r2SCAN run on RhAuO2 in R-3m finished: mean atomic volume = 12.7 Å3/atom
r2SCAN run on ScY3H4 in Fm-3m finished: E_f = -0.56 eV atom⁻¹
PBE run on Ba(IO3)2 in Fdd2 finished: magnetic moment per atom = 0.00 μB per atom
r2SCAN run on barium titanium sulfide in P6_3mc finished: computed minimum direct band gap = 0.25 eV; vs lab value: BaTiS3 (hexagonal room-temperature phase, P63cm): band gap = 0.3 eV (300 K, scanning tunnelling spectroscopy)
r²SCAN+rVV10 run on SnBaS2 in P2_1/c finished: S release energy relative to solid S = 1.23 eV per S atom, mass of sulfur liberated in step 1 relative to initial sample mass = 10.0 %
r2SCAN run on AlMnLiH7 in P1, NSP calculation finished: E_f = -0.12 eV atom⁻¹
r²SCAN+rVV10 run on LaNd2Ta3O12 in P21 finished: mass density = 8.04 g/cm3, E_hull (compound itself excluded from the hull) = 18 meV atom⁻¹
r2SCAN run on Ir2RhMnSi2 in Pm finished: mean atomic volume = 13.8 Å3/atom
r2SCAN run on Al2AgLiS4 in Pc finished: mass density = 3.00 g/cm3, E_hull (compound itself excluded from the hull) = 0 meV atom⁻¹, atomization energy per atom = 4.12 eV atom⁻¹
HSE06 run on Y2LuO4Br in Cmcm finished: computed minimum direct band gap = 5.93 eV, mass density = 6.11 g/cm3, E_hull (compound itself excluded from the hull) = 7 meV atom⁻¹
r2SCAN run on Rh4CuGa3 in Im-3m finished: mass density = 10.71 g/cm3, atomization energy per atom = 4.88 eV atom⁻¹, Fermi-level density of states = 0.446 per eV per atom
r2SCAN run on CoBe2Zn2 in I4/mmm finished: mass density = 6.53 g/cm3, E_hull (compound itself excluded from the hull) = 57 meV atom⁻¹, atomization energy per atom = 3.14 eV atom⁻¹, Fermi-level density of states = 0.26 per eV per atom
r²SCAN+rVV10 run on BiBaCs in P6_3/mmc finished: E_f = -0.94 eV atom⁻¹
r²SCAN+rVV10 run on Cu3SbSe4 in I-42m finished: mean atomic volume = 22.3 Å3/atom; vs lab value: volume = 22.59 Å³/atom (diffraction)
r2SCAN run on Al5Ga2Ni6 in P4/mmm finished: magnetic moment per atom = 0.00 μB per atom
r2SCAN run on UGaGdO6 in P2_1 finished: mass density = 7.63 g/cm3, E_hull (compound itself excluded from the hull) = 91 meV atom⁻¹, atomization energy per atom = 6.30 eV atom⁻¹
r²SCAN+D4 run on ZrTeS in P3m1 finished: magnetic moment per atom = 0.00 μB per atom
rev-vdW-DF2 run on Ge2N2ICl in Pc finished: magnetic moment per atom = 0.00 μB per atom
PBE run on LaTiO2N in P212121 finished: mean atomic volume = 12.6 Å3/atom
r2SCAN run on Cr5KSe8 in P2/m finished: mean atomic volume = 22.6 Å3/atom
PBEsol+DMFT at 600 K run on Li2NiF5 in C2/m, double counting: following, kelvin: 600 finished: spectral weight on magnetic ions normalised to the total at the poorer edge of the DMFT energy gap, assigned 0 if there is no gap or a broad band sets it = 56 %
r2SCAN run on Ni2EuSi2 in I4/mmm finished: modulus of elasticity in shear = 63 GPa, Young's modulus of elasticity = 160 GPa
an optimally tuned hybrid with spin-orbit coupling run on Pt2K3RbTe4 in Pmm2 finished: computed bandgap = 1.84 eV
PBE run on NpRh3Sn2 in P6/mmm finished: E_f = -0.29 eV atom⁻¹
r2SCAN run on distrontium cuprate in Immm finished: magnetic moment per atom = 0.00 μB per atom
r2SCAN run on Ce3InN in Pm-3m (remark: the magnetic order is undecided) finished: magnetic moment per atom = 0.00 μB per atom
PBE run on tantalum digermanide in P6_222 finished: mean atomic volume = 16.4 Å3/atom; vs lab value: volume = 15.79 Å³/atom (diffraction)
r²SCAN+rVV10 run on TaRbN2Br6 in I-4m2 finished: bulk modulus B0 = 12 GPa
r2SCAN run on ZnFeSc2 in P4/mmm finished: mean atomic volume = 17.7 Å3/atom
r2SCAN run on TaInSr2O6 in R32 finished: computed minimum direct band gap = 3.64 eV; vs lab value: TaInSr2O6 (P21/c): band gap = 3.84 eV (powder, diffuse reflectance)
r²SCAN+rVV10 run on monoclinic indium tantalate finished: E_f = -2.68 eV atom⁻¹
r²SCAN+rVV10 fit to orders, Monte Carlo run on CsNiBr3 in Pm-3m, transition: Néel finished: Néel temperature from energy mapping = 534 K; vs lab value: CsNiBr3 (P63/mmc): Néel temperature = 14.2 K (upper of two transitions, heat capacity)